Calculated properties

## anhydrite II (CaO4S), +0.8% uniaxial strain along [100]
r2SCAN meta-GGA results
cell volume per atom: 12.8 Å^3/atom
experiment: unstrained CaO4S (Cmcm): volume 12.73 Å³/atom (diffraction)

## Mo5Sn [Cmmm]
r2SCAN+D3(BJ) results
calculated band-gap energy: 0.00 eV